Compound, Space group, System, Theory, Remark, Result, experiment
In4NPAs2, I-4, -, HSE06 hybrid DFT, -, calculated lowest direct bandgap 0.201 eV, -
ScInGaN3, P3m1, "+1.5% uniaxial strain along [0001], other dimensions held", TM, -, calculated bandgap energy 1.58 eV, -
In3AlN3As, Pmm2, -, vdW-DF3-opt1, -, calculated bandgap energy 0.00 eV, -
aluminium monosulfide, Pnnm, -, DFT (PBEsol), without LO-TO splitting, highest phonon wavenumber at q = 0 (without LO–TO splitting) 494 cm⁻¹, -
silicon(IV) sulfide, P3221, at 3 GPa, HISS, -, calculated bandgap energy 3.82 eV, -
WPd3, I4/mmm, +1% uniaxial strain along [110], TM, -, electronic density of states near the Fermi level (within about 0.2 eV) 0.670 states/eV per atom; average band velocity magnitude at E_F 3.814 10⁵ m/s; energy difference ΔE with respect to the unstrained lattice 1.345 meV/atom; uniaxial stress σ (positive in tension) 2.913 GPa, -
Ca3AlO, Pm-3m, -, vdW-DF-C09, without LO-TO splitting, highest phonon wavenumber at q = 0 (without LO–TO splitting) 300 cm⁻¹, -
CaRu2P2, Fmmm, -, r2SCAN-L, -, electronic density of states near the Fermi level (within about 0.4 eV) 0.316 states/eV per atom, -
Zn2SeTe, R3m, "+3% biaxial strain in the (0001) plane, other dimensions held", Stillinger-Weber (force field), -, energy difference ΔE with respect to the unstrained lattice 23.71 meV/atom; average in-plane stress (tensile positive) 4.463 GPa, -
WNiSi2, Cm, -, r2SCAN meta-GGA, -, density ρ 9.693 g/cc; average nearest-neighbor distance 2.489 Å; a 8.935 Å; lattice constant b 2.835 Å; cell length c 4.247 Å; β (conventional cell) 108.0 degrees, -
MgPd5, Cmmm, -, r2SCAN+SOC, -, V/N 15.1 Å³ per atom, -
In2Al2PAs3, P-4m2, -, HSE06 hybrid DFT, -, calculated bandgap energy 1.73 eV, -
TaNi5, C2/m, -, r2SCAN+rVV10, -, electronic density of states near the Fermi level (within about 0.2 eV) 0.774 states/eV per atom, -
PbCdSn2S4, C2/m, -, DFT-LDA, -, V/N 22.7 Å³ per atom, -
NbNi2, Fd-3m, -, PET-OMat-S (machine-learned potential), -, V/N 13.0 Å³ per atom, -
β-elemental tin, -, -1.2% biaxial strain in the (100) plane, HSE06 hybrid DFT, -, calculated bandgap energy 0.00 eV, "unstrained Sn (I41/amd): band gap 0 eV (a metal, no gap)"
InAl2P3, P3m1, "+1% biaxial strain in the (0001) plane, other dimensions held", HSE06 hybrid DFT, -, calculated bandgap energy 2.06 eV, -
Rb2AuCl, Cmcm, -1.2% uniaxial strain along [010], HSE06 hybrid DFT, without LO-TO splitting, highest phonon wavenumber at q = 0 (without LO–TO splitting) 150 cm⁻¹, -
Hf2ZrTiN4, P4mm, -, DFT (PBEsol), -, electronic density of states near the Fermi level (within about 0.2 eV) 0.351 states/eV per atom; G_H 169.2 GPa; aggregate Young's modulus Y (VRH) 421.5 GPa; elastic modulus C11 498.6 GPa; elastic modulus C12 223.2 GPa; elastic modulus C13 109.8 GPa, -
Sr2ScSbO6, C2/m, -, DFT (PBEsol), -, ε(0) 21.7, Sr2ScSbO6 (tetragonal): static permittivity 12.5 (at 1 MHz)
Ta2SiGe3, Cm, -, PET-OMAD-S (machine-learned potential), -, formation enthalpy -0.29 eV atom⁻¹, -
Ag2CuAl, P4mm, -, DFT (PBEsol), -, ρ × λ (directional average) 9.864 10⁻¹⁶ Ω m²; basal-plane resistivity scaling figure of merit (ρ_0λ) 9.356 10⁻¹⁶ Ω m²; product of resistivity and electron mean free path along the c direction 11.07 10⁻¹⁶ Ω m²; Hill-averaged Poisson ratio 0.366; longitudinal acoustic velocity (polycrystalline average) 4.506 km/s; v_t (polycrystal) 2.069 km/s, -
sulvanite-type copper vanadium telluride, -, -, DFT (PBEsol), -, bulk modulus K 35 GPa, -
SnZn4Se5, I-4, -, r2SCAN meta-GGA, -, formation enthalpy -0.65 eV atom⁻¹, -
Cu2Al7, P-31m, -, HISS, -, calculated bandgap energy 0.00 eV, -
CsKZrF6, P312, -3% biaxial strain in the (10-10) plane, r2SCAN meta-GGA, -, one-third of the trace of the high-frequency dielectric tensor 1.904; polarization-averaged long-wavelength refractive index 1.380, -
SrCu2SiS4, I-42m, +2.4% biaxial strain in the (001) plane, r2SCAN meta-GGA, without LO-TO splitting, highest phonon wavenumber at q = 0 (without LO–TO splitting) 512 cm⁻¹, -
NbMnRuIr, F-43m, +0.5% biaxial strain in the (111) plane, r2SCAN meta-GGA, -, electronic density of states near the Fermi level (within about 0.2 eV) 0.179 states/eV per atom; average band velocity magnitude at E_F 5.036 10⁵ m/s; electron spin polarization in an energy window around E_F -1.50 %; maximum local spin moment 4.054 Bohr magnetons; energy difference ΔE with respect to the unstrained lattice 1.052 meV/atom; average in-plane stress (tensile positive) 2.222 GPa, -
PdNi2Ga, P4/mmm, on the lattice of PdNi2Al, DFT (PBEsol), without LO-TO splitting, highest phonon wavenumber at q = 0 (without LO–TO splitting) 272 cm⁻¹, -
indium(III) antimonide, R-3m, -, HISS, -, electronic density of states near the Fermi level (within about 0.2 eV) 0.528 states/eV per atom; average band velocity magnitude at E_F 10.89 10⁵ m/s, -
Co2NiIn2, R3m, -, r2SCAN meta-GGA, without LO-TO splitting, highest phonon wavenumber at q = 0 (without LO–TO splitting) 217 cm⁻¹, -
Sr2LaSi6, P6/mmm, -, PET-OMat-S (machine-learned potential), without LO-TO splitting, highest phonon wavenumber at q = 0 (without LO–TO splitting) 387 cm⁻¹, -